First-principles data

Crystal, Space group, System, experiment, Theory, Remark, Result
monoclinic NbScS2Se2, C2/m, "two-dimensional crystal, 2 ML", -, DFT-LDA, -, density of states within about 0.2 eV of the Fermi energy 0.189 states/eV per atom
TiNiCdTe4, -, "neutral Cd vacancy defect (Vac_{Cd}) in a sheet, 28-atom host supercell", -, DFT-LDA, -, density of states within about 0.4 eV of the Fermi energy 0.907 states/eV per atom; largest atomic spin magnetic moment 0.012 μ_B
trigonal LiNa2, P-3m1, -, -, GGA-PBEsol, -, "density of states within about 0.4 eV of the Fermi energy 0.475 states/eV per atom; isotropically averaged Drude plasma energy 5.770 eV; intraband plasma energy for polarisation parallel to the basal plane 5.857 eV; ħω_p,c 5.590 eV; orientationally averaged ρλ figure of merit 13.75 10⁻¹⁶ Ω m²; basal-plane resistivity scaling figure of merit (ρ_0λ) 13.35 10⁻¹⁶ Ω m²"
orthorhombic Ir3RhO8, Cmmm, "Cl replacing O (Cl_{O}) (site 2 of 3), 1-in-16 replacement", -, MACE-MPA-0 (machine-learned potential), -, energy of substitution 2.36 eV
tetragonal ordered Hf0.25Zr0.75O2, P-4m2, "La replacing Zr (La_{Zr}) (site 1 of 2), 8.33% La-doped", -, PW91, -, largest atomic spin magnetic moment 0.076 μ_B
Mg3Cd3S5Se, P3m1, "neutral S vacancy (site 3 of 5), 36-atom cell", -, GGA-PBEsol, -, "avg. 1NN radial relaxation around the defect (+ outward, − inward) -0.117 Å; greatest distance moved by any host atom 1.143 Å"
tetragonal MoGeSi, I4mm, "(110) surface plane, 4.6 Å thick", -, PBE+D2, -, density of states within about 0.2 eV of the Fermi energy 0.730 states/eV per atom
trigonal Mg3SSe2, P3m1, "Sb replacing S (Sb_{S}), 1-in-4 replacement", -, DFT-LDA, -, calculated largest spacing between adjacent energy levels near the Fermi level 1.106 eV; calculated highest occupied to lowest unoccupied eigenvalue gap 0.000 eV
trigonal InAg3, P-3m1, "neutral In vacancy defect (Vac_{In}), 36-atom host supercell", -, r2SCAN meta-GGA, -, density of states within about 0.4 eV of the Fermi energy 0.299 states/eV per atom
rhombohedral AlGa4N3P2, R3m, "(11-20) surface plane, 5.1 Å thick", -, GGA-PBEsol, -, specific surface energy 0.92 J/m2
tetragonal NiPdCo, I4mm, "(110) surface plane, 5.5 Å thick", -, GGA-PBE, doubtful: it includes the strain energy of another functional's geometry, specific surface energy 2.10 J/m2
rhombohedral SnMg2GeO6, R3, "neutral Sn-on-Mg antisite (Sn_{Mg}) (site 2 of 2), 40-atom host supercell", -, HSE06@PBE, -, calculated largest spacing between adjacent energy levels near the Fermi level 3.228 eV; calculated highest occupied to lowest unoccupied eigenvalue gap 2.020 eV
monoclinic ordered Ge0.5Si0.5O2, Pc, "(010) surface plane, 14.1 Å thick", -, PET-MAD-S 1.6 (machine-learned potential), -, specific surface energy 1.65 J/m2
orthorhombic titanium aluminide, Pmmm, "(110) surface plane, 9.5 Å thick", -, GGA-PBE, -, work function φ 4.28 eV
tetragonal AlGaBiInSb4, I-4, -, -, DFT-LDA, -, highest Gamma-point phonon wavenumber of the calculated cell 279.0 1/cm
B-tantala, -, "(001) surface plane, 8.0 Å thick", -, r2SCAN meta-GGA, -, average nearest-neighbor distance ⟨d_NN⟩ 1.845 Å; extent of the slab's atomic coordinates along the surface normal 9.154 Å; minimum distance between any two atoms 1.737 Å
monoclinic arsenic selenide, P21/c, -, -, PBE+D3(BJ), -, average interlayer spacing 4.852 Å
trigonal ZnMgSSe, P3m1, -, -, r2SCAN meta-GGA, -, calculated band-gap energy 2.49 eV
monoclinic NaOH, P21/m, "(010) surface, 10.1 Å film", -, HSE06@PBE, -, E_vac − E_VBM 5.64 eV
cubic aluminum antimonide, -, "(110) surface plane, 13.1 Å thick", ionisation energy 5.22 eV ((110) face), SCAN, -, E_vac − E_VBM 5.04 eV
ε-Ag3Sn, Pmmn, -, formation enthalpy -16.8 kJ/mol (298 K), r2SCAN meta-GGA, doubtful: it includes the strain energy of another functional's geometry, ΔH_f 0.02 eV atom⁻¹
hexagonal Ni2AsBi, P-6m2, "(11-20) surface plane, 7.6 Å thick", -, GGA-PBE, -, density of states within about 0.2 eV of the Fermi energy 0.700 states/eV per atom
tetragonal ditantalum silicide, I4/mcm, -, "a = 6.157, c = 5.04 Å (CuAl2 type)", GGA-PBE, -, cell parameter a 6.193 Å; unit-cell edge length c 5.085 Å
Lu3GaO6, R-3, "neutral Ga vacancy (site 2 of 2), 40-atom cell", -, r2SCAN+rVV10, -, total magnetic moment per cell 3 μ_B; largest atomic spin magnetic moment 0.268 μ_B